Calculated properties

vdW-DF3-opt2 run on Ti2S3 [R3m] finished: mean atomic volume = 17.5 Å³/atom
DFT-r2SCAN run on bismuth niobate (BiNbO₄) [P2/c] finished: mean atomic volume = 13.2 Å³/atom [experimental value: BiNbO4 (P-1): volume = 13.55 Å³/atom (diffraction)]
r2SCAN+rVV10 run on LuHCl₂ [R3m] finished: mean atomic volume = 18.4 Å³/atom
DFT-r2SCAN run on NaAcTi₂O₆ [Amm2] finished: mean atomic volume = 12.0 Å³/atom
DFT-r2SCAN run on CaAlSi [P6₃/mmc] finished: mean atomic volume = 22.1 Å³/atom
DFT-r2SCAN run on Sr₂BiSbO₆ [R3̄] finished: mean atomic volume = 14.8 Å³/atom
DFT-r2SCAN run on chalcopyrite zinc silicon arsenide finished: mean atomic volume = 21.5 Å³/atom
DFT-r2SCAN run on Zn₂Ge₃P₄ [I4₁/amd] finished: mean atomic volume = 20.3 Å³/atom
r2SCAN+rVV10 run on ordered Hg₀.₂Zn₀.₈Te [I4̄] finished: mean atomic volume = 29.3 Å³/atom
r2SCAN+rVV10 run on LaGaBr [P-3m1] finished: mean atomic volume = 29.2 Å³/atom
r2SCAN+rVV10 run on palladium dibromide (PdBr₂) [Pnnm] finished: mean atomic volume = 27.2 Å³/atom [experimental value: PdBr2 (C2/c): volume = 27.39 Å³/atom (diffraction)]
DFT-r2SCAN run on Rb₂ZnTiSe₄ [C2] finished: mean atomic volume = 31.8 Å³/atom
r2SCAN+rVV10 run on Zr₂TiBeN [Cmcm] finished: mean atomic volume = 14.8 Å³/atom
r2SCAN+rVV10 run on PbSc2S4 [Pnma] finished: mean atomic volume = 21.4 Å³/atom [experimental value: volume = 21.40 Å³/atom (diffraction)]
DFT-r2SCAN run on Ag₃Ta₃O₆(BO₃)₂ [P6̄2m] finished: mean atomic volume = 12.6 Å³/atom
DFT-r2SCAN run on CeTi2O6 [P-31m] finished: mean atomic volume = 12.1 Å³/atom [experimental value: CeTi2O6 (C2/c): volume = 12.28 Å³/atom (diffraction)]
DFT-r2SCAN run on Pb3In2Se6 [C2/m] finished: mean atomic volume = 28.3 Å³/atom
DFT-r2SCAN run on MgMo3N4 [R-3m] finished: mean atomic volume = 9.8 Å³/atom
DFT-r2SCAN run on CaWO4 [I41/a] finished: mean atomic volume = 13.0 Å³/atom [experimental value: volume = 13.02 Å³/atom (298 K, diffraction)]
DFT-r2SCAN run on RbErO₂ [R3̄m] finished: mean atomic volume = 16.6 Å³/atom [experimental value: volume = 16.66 Å³/atom (diffraction)]
DFT-r2SCAN run on K₂PtC₂ [P3̄m1] finished: mean atomic volume = 23.7 Å³/atom
DFT-r2SCAN run on SrRhAl₄Si₂ [P4/mmm] finished: mean atomic volume = 18.4 Å³/atom
r2SCAN+rVV10 run on CsMgH₃ [R3̄m] finished: mean atomic volume = 16.3 Å³/atom
r2SCAN+rVV10 run on ZnAl3HfN5 [R3m] finished: mean atomic volume = 11.1 Å³/atom
r2SCAN+rVV10 run on TlH₃S₂ [Pmc2₁] finished: mean atomic volume = 19.5 Å³/atom
DFT-r2SCAN run on ZrSi2-type titanium digermanide finished: mean atomic volume = 16.1 Å³/atom [experimental value: TiGe2 (Fddd): volume = 15.97 Å³/atom (diffraction)]
DFT-PBEsol run on CsRuPt₃P₂ [P4/nmm] finished: mean atomic volume = 19.9 Å³/atom
r2SCAN+rVV10 run on Mg₃Al₆Pb₂C₅ [P3̄m1], NM calculation finished: mean atomic volume = 14.4 Å³/atom
DFT-PBEsol run on Na₂BaTiS₄ [I4̄2d] finished: mean atomic volume = 23.7 Å³/atom
r2SCAN+rVV10 run on PoTe [Fm-3m] finished: mean atomic volume = 34.2 Å³/atom
r2SCAN+rVV10 run on AuSe2Cl [Cmcm] finished: mean atomic volume = 22.7 Å³/atom
DFT (LDA) run on YSbTe₄ [P4/nmm] finished: mean atomic volume = 28.1 Å³/atom